* MnGeS<sub>3</sub> (#81): r2SCAN+rVV10 calculated density 3.30 g/cm^3, energy above the convex hull of competing phases 16 meV/atom, cohesive energy E<sub>c</sub> 4.03 eV per atom
* Cr<sub>8</sub>B (#186): DFT-r2SCAN calculated density 6.48 g/cm^3, energy above the convex hull of competing phases 209 meV/atom, cohesive energy E<sub>c</sub> 3.67 eV per atom
* CrNCl (#59): DFT-HSE06 calculated energy gap 0.0 eV
* LiBiO2 (Cc): optB86b-vdW atomic volume 15 A^3/atom; vs observed: LiBiO2 (Ibam): volume = 14.51 Å³/atom (diffraction)
* beta-plumbic oxide: DFT-r2SCAN ΔH<sub>f</sub> -1.0 eV per atom; vs observed: formation enthalpy = -277.4 kJ/mol, or -0.9584 eV/atom (tetragonal, 298 K)
* Ga<sub>7</sub>C (#164): DFT-r2SCAN net spin moment 0.0 Bohr magnetons per atom
* NiAs-type iron monoantimonide (#194): DFT-r2SCAN net spin moment 0.0 Bohr magnetons per atom
* VWC2 (P63/mmc): DFT-r2SCAN ΔH<sub>f</sub> -0.2 eV per atom
* GaTiSbO<sub>6</sub> (#113): r2SCANh net spin moment 0.0 Bohr magnetons per atom
* K2AlSiB6 (R3m): DFT-r2SCAN ΔH<sub>f</sub> 0.1 eV per atom
* Mg3B2N4 (P42/nnm): DFT-r2SCAN net spin moment 0.0 Bohr magnetons per atom
* LiAlB<sub>4</sub>C<sub>4</sub> (#186): diffusion Monte Carlo on cohesion (with LDA's fixed nodes) DMC atomization energy per atom 6.14 eV per atom
* RhIn<sub>2</sub> (#225): DFT-r2SCAN atomic volume 21 A^3/atom
* ScMg<sub>2</sub>Si<sub>2</sub> (#164): DFT-r2SCAN calculated density 2.40 g/cm^3, energy above the convex hull of competing phases 198 meV/atom, cohesive energy E<sub>c</sub> 3.63 eV per atom, DOS at the Fermi level 0.38 per eV per atom
* Ba<sub>2</sub>BiCoO<sub>5</sub> (#46): r2SCAN+U atomic volume 17 A^3/atom
* NiGaTe<sub>2</sub> (#156): r2SCAN+rVV10 atomic volume 23 A^3/atom